orthorhombic Ta2VN3 in Ima2 / PBEsol / intrinsic resistivity at 300 K 15 micro-ohm cm
tetragonal ScTiCo2 in I4/mmm / PBEsol+DMFT / maximum long-time d-shell magnetic moment in the paramagnetic phase 0.382 μB / maximum equal-time d-shell moment 1.625 μB / m*/m_band 1.607
full-Heusler TiCo2Ge, +2% biaxial strain parallel to (110) / PBEsol+DMFT / maximum long-time d-shell magnetic moment in the paramagnetic phase 0.520 μB / maximum equal-time d-shell moment 1.574 μB / m*/m_band 1.963
orthorhombic Al6AsSb5 in Pmm2 / r2SCAN50 / calculated E_g^dir 3.556 eV
FrYSe2 in R-3m / PET-MAD-S 1.6 (machine-learned potential) (remark: without LO-TO splitting) / top zone-centre optical mode 189 cm-1
wurtzite gallium nitride, +1% biaxial strain parallel to (10-10) / WC / volume per atom 12 Å³ per atom; vs measured: unstrained GaN (P63mc): volume 11.52 Å³/atom (diffraction)
BaSr2Ga in P4/mmm / HSE06 / volume per atom 45 Å³ per atom
tetragonal Ga3P2Sb in I-4m2, pressure: 1.5 GPa / HSE06 / calculated band gap 1.3 eV; vs measured: Ga3P2Sb (alloy, F-43m): band gap 1.65 eV (film)
gamma'-MoC in P63/mmc, at 8 GPa / HSE06 / calculated band gap 0.0 eV; vs measured: MoC (NaCl type, Fm-3m) at ambient pressure: band gap 0 eV (a metal, no gap)
T′-phase lanthanum cuprate, -0.75% biaxial strain parallel to (100) / HSE06 / frequency of the lowest Γ-point optical mode (negative values denote imaginary frequencies) 124.8 cm-1
Ba2ScTiO6 in Fm-3m, on the lattice of Ba2ScSnO6 / OFR2 / density of electronic states g(E) within roughly 0.2 eV on either side of the Fermi level 0.677 states/eV per atom
tetragonal BaAuZn2Si in I4mm / AM05 / density of electronic states g(E) within roughly 0.2 eV on either side of the Fermi level 0.368 states/eV per atom